First-principles data

HSE06 predicts that Lu2O5Ti [C2/c, monoclinic] has an optical permittivity ε_opt of 4.28, a refractive index (RI) of 2.07, an optical anisotropy Δn of 0.082, a reflectance in the transparent region below the gap of 0.121 and an electronic part of the polarisability (α_el) of 12.5 Å³ per formula unit. r2SCAN predicts that Ba2O5Te2 [Pm, monoclinic] has an optical permittivity ε_opt of 3.92, an ionic contribution to the dielectric constant of 7.11, a refractive index (RI) of 1.98, an optical anisotropy Δn of 0.114, a reflectance in the transparent region below the gap of 0.108 and an electronic part of the polarisability (α_el) of 22.0 Å³ per formula unit. HSE06 gives As2MoO9Rb2 [P-1, triclinic] an optical permittivity ε_opt of 2.77, a refractive index (RI) of 1.66, an optical anisotropy Δn of 0.122, a reflectance in the transparent region below the gap of 0.062 and an electronic part of the polarisability (α_el) of 21.1 Å³ per formula unit. r2SCAN+rVV10 and HSE06 gives C5H11CoNO7S [P21, monoclinic] an optical permittivity ε_opt of 2.60, an ionic contribution to the dielectric constant of 1.64, a refractive index (RI) of 1.61, an optical anisotropy Δn of 0.053, a reflectance in the transparent region below the gap of 0.055 and an electronic part of the polarisability (α_el) of 19.3 Å³ per formula unit. r2SCAN gives K3NaSi4 [P21/c, monoclinic] an optical permittivity ε_opt of 5.53, an ionic contribution to the dielectric constant of 4.31, a refractive index (RI) of 2.35, an optical anisotropy Δn of 0.079, a reflectance in the transparent region below the gap of 0.163 and an electronic part of the polarisability (α_el) of 35.3 Å³ per formula unit. HSE06 gives PbSnTe2 [R3m] an optical permittivity ε_opt of 18.7, a refractive index (RI) of 4.33, an optical anisotropy Δn of 0.353, a reflectance in the transparent region below the gap of 0.390 and an electronic part of the polarisability (α_el) of 27.9 Å³ per formula unit. Measurements on Pb0.50Sn0.50Te (alloy, NaCl type, Fm-3m) find an electronic permittivity of 39.3 (4.5e+20 carriers per cm³, 300 K, p-type, Drude fit, infrared reflectivity). HSE06 gives O10SrV4 [Cm, monoclinic] an optical permittivity ε_opt of 6.68, a refractive index (RI) of 2.59, an optical anisotropy Δn of 1.490, a reflectance in the transparent region below the gap of 0.196 and an electronic part of the polarisability (α_el) of 30.1 Å³ per formula unit. HSE06 predicts that AgF6V [C2/m, monoclinic] has an optical permittivity ε_opt of 3.09, a refractive index (RI) of 1.76, an optical anisotropy Δn of 0.103, a reflectance in the transparent region below the gap of 0.076 and an electronic part of the polarisability (α_el) of 11.3 Å³ per formula unit. HSE06 predicts that O9Sr3Ta2V [P-3m1, trigonal] has an optical permittivity ε_opt of 5.44, a refractive index (RI) of 2.33, an optical anisotropy Δn of 0.015, a reflectance in the transparent region below the gap of 0.160 and an electronic part of the polarisability (α_el) of 27.6 Å³ per formula unit. r2SCAN and r2SCAN+rVV10 predicts that Mg5TeSe4 [P3m1] has an optical permittivity ε_opt of 4.43, an ionic contribution to the dielectric constant of 2.48, a refractive index (RI) of 2.10, an optical anisotropy Δn of 0.020, a reflectance in the transparent region below the gap of 0.127 and an electronic part of the polarisability (α_el) of 34.9 Å³ per formula unit. HSE06 predicts that FHoMoO4 [P21/c, monoclinic] has an optical permittivity ε_opt of 3.36, a refractive index (RI) of 1.83, an optical anisotropy Δn of 0.047, a reflectance in the transparent region below the gap of 0.086 and an electronic part of the polarisability (α_el) of 10.1 Å³ per formula unit. r2SCAN and r2SCAN+rVV10 gives As2Ca2Cd [Cmc21, orthorhombic] an optical permittivity ε_opt of 9.22, an ionic contribution to the dielectric constant of 7.67, a refractive index (RI) of 3.04, an optical anisotropy Δn of 0.091, a reflectance in the transparent region below the gap of 0.254 and an electronic part of the polarisability (α_el) of 21.9 Å³ per formula unit. r2SCAN+U and HSE06 predicts that Ag3FeO8V2 [C2/c, monoclinic] has an optical permittivity ε_opt of 4.91, an ionic contribution to the dielectric constant of 9.84, a refractive index (RI) of 2.22, an optical anisotropy Δn of 0.014, a reflectance in the transparent region below the gap of 0.143 and an electronic part of the polarisability (α_el) of 24.3 Å³ per formula unit. r2SCAN gives AlO5ScSr2 [Ima2, orthorhombic] an optical permittivity ε_opt of 3.50, an ionic contribution to the dielectric constant of 12.9, a refractive index (RI) of 1.87, an optical anisotropy Δn of 0.082, a reflectance in the transparent region below the gap of 0.092 and an electronic part of the polarisability (α_el) of 13.4 Å³ per formula unit. r2SCAN predicts that O10SnTi4 [P-1, triclinic] (remark: has imaginary modes) has an optical permittivity ε_opt of 6.11, a refractive index (RI) of 2.47, an optical anisotropy Δn of 0.235, a reflectance in the transparent region below the gap of 0.180, an electronic part of the polarisability (α_el) of 24.3 Å³ per formula unit and an ω_LO,max of 809 1/cm. r2SCAN and r2SCAN+rVV10 predicts that GeSe2Sr [Pmc21, orthorhombic] has an optical permittivity ε_opt of 9.65, an ionic contribution to the dielectric constant of 12.7, a refractive index (RI) of 3.11, an optical anisotropy Δn of 0.823, a reflectance in the transparent region below the gap of 0.263 and an electronic part of the polarisability (α_el) of 18.3 Å³ per formula unit. r2SCAN+rVV10 and PBEsol+U predicts that Se9V2 [C2/c, monoclinic] has an optical permittivity ε_opt of 10.0, an ionic contribution to the dielectric constant of 3.24, a refractive index (RI) of 3.17, an optical anisotropy Δn of 0.797, a reflectance in the transparent region below the gap of 0.271 and an electronic part of the polarisability (α_el) of 48.5 Å³ per formula unit. r2SCAN and r2SCAN+rVV10 gives K3NbSe4 [Pnma, orthorhombic] an optical permittivity ε_opt of 4.21, an ionic contribution to the dielectric constant of 4.03, a refractive index (RI) of 2.05, an optical anisotropy Δn of 0.062, a reflectance in the transparent region below the gap of 0.119 and an electronic part of the polarisability (α_el) of 31.5 Å³ per formula unit. HSE06 gives CuGd2KS4 [Cmcm, orthorhombic] an optical permittivity ε_opt of 5.44, a refractive index (RI) of 2.33, an optical anisotropy Δn of 0.185, a reflectance in the transparent region below the gap of 0.160 and an electronic part of the polarisability (α_el) of 26.6 Å³ per formula unit. r2SCAN+U and HSE06 predicts that LiMoO7P2 [P21, monoclinic] has an optical permittivity ε_opt of 2.77, an ionic contribution to the dielectric constant of 2.94, a refractive index (RI) of 1.66, an optical anisotropy Δn of 0.047, a reflectance in the transparent region below the gap of 0.062 and an electronic part of the polarisability (α_el) of 12.3 Å³ per formula unit. r2SCAN predicts that Pb5Zr3Ti2O15 (PZT 60/40) [Cm, monoclinic] has an optical permittivity ε_opt of 5.87, an ionic contribution to the dielectric constant of 90.7, a refractive index (RI) of 2.42, an optical anisotropy Δn of 0.106, a reflectance in the transparent region below the gap of 0.173 and an electronic part of the polarisability (α_el) of 51.2 Å³ per formula unit. Measurements on PbZr0.6Ti0.4O3 (alloy, R3m) find a refractive index of 2.45 (film, at 800 nm, ellipsometry). HSE06 predicts that NdGaO3 (neodymium gallate) [Pnma, orthorhombic] has an optical permittivity ε_opt of 4.24, a refractive index (RI) of 2.06, an optical anisotropy Δn of 0.033, a reflectance in the transparent region below the gap of 0.120 and an electronic part of the polarisability (α_el) of 7.17 Å³ per formula unit. When NdGaO3 (Pnma) is measured, the electronic permittivity is 4.04 (along a, polarized infrared reflectance). r2SCAN and r2SCAN+rVV10 gives Ca2ZnSbP [P21/m] an optical permittivity ε_opt of 9.50, an ionic contribution to the dielectric constant of 6.81, a refractive index (RI) of 3.08, an optical anisotropy Δn of 0.517, a reflectance in the transparent region below the gap of 0.260 and an electronic part of the polarisability (α_el) of 23.2 Å³ per formula unit. HSE06 gives Bi2MgTiO6 (bismuth magnesium titanate) [P1, triclinic] an optical permittivity ε_opt of 4.70, a refractive index (RI) of 2.17, an optical anisotropy Δn of 0.151, a reflectance in the transparent region below the gap of 0.136 and an electronic part of the polarisability (α_el) of 18.0 Å³ per formula unit. HSE06 predicts that BiIrO6Sr2 [R-3, rhombohedral] has an optical permittivity ε_opt of 7.92, a refractive index (RI) of 2.81, an optical anisotropy Δn of 0.054, a reflectance in the transparent region below the gap of 0.226 and an electronic part of the polarisability (α_el) of 23.8 Å³ per formula unit. r2SCAN and r2SCAN+rVV10 predicts that Ba2S6TaY [Fm-3m, cubic] (remark: has imaginary modes) has an optical permittivity ε_opt of 8.14, a refractive index (RI) of 2.85, an optical anisotropy Δn of 0.000, a reflectance in the transparent region below the gap of 0.231, an electronic part of the polarisability (α_el) of 42.9 Å³ per formula unit and an ω_LO,max of 426 1/cm. r2SCAN+U and HSE06 gives Ni4O5Zn [Immm, orthorhombic] an optical permittivity ε_opt of 4.94, an ionic contribution to the dielectric constant of 8.41, a refractive index (RI) of 2.22, an optical anisotropy Δn of 0.012, a reflectance in the transparent region below the gap of 0.144 and an electronic part of the polarisability (α_el) of 12.6 Å³ per formula unit. HSE06 predicts that La3O10Re2 [C2/m, monoclinic] has an optical permittivity ε_opt of 5.53, a refractive index (RI) of 2.35, an optical anisotropy Δn of 0.472, a reflectance in the transparent region below the gap of 0.163 and an electronic part of the polarisability (α_el) of 28.8 Å³ per formula unit. HSE06 predicts that BMnO4Sr [Pnma, orthorhombic] has an optical permittivity ε_opt of 3.57, a refractive index (RI) of 1.89, an optical anisotropy Δn of 0.203, a reflectance in the transparent region below the gap of 0.095 and an electronic part of the polarisability (α_el) of 9.12 Å³ per formula unit. r2SCAN and HSE06 gives AgAlCr4Se8 [F-43m, cubic] an optical permittivity ε_opt of 9.02, an ionic contribution to the dielectric constant of 2.18, a refractive index (RI) of 3.00, an optical anisotropy Δn of 0.000, a reflectance in the transparent region below the gap of 0.250 and an electronic part of the polarisability (α_el) of 52.3 Å³ per formula unit. r2SCAN gives orthorhombic aluminum molybdate an optical permittivity ε_opt of 3.04, an ionic contribution to the dielectric constant of 3.55, a refractive index (RI) of 1.74, an optical anisotropy Δn of 0.021, a reflectance in the transparent region below the gap of 0.073 and an electronic part of the polarisability (α_el) of 25.0 Å³ per formula unit. HSE06 predicts that Pd3Rb2S4 [Fddd, orthorhombic] has an optical permittivity ε_opt of 5.50, a refractive index (RI) of 2.34, an optical anisotropy Δn of 0.473, a reflectance in the transparent region below the gap of 0.162 and an electronic part of the polarisability (α_el) of 32.2 Å³ per formula unit.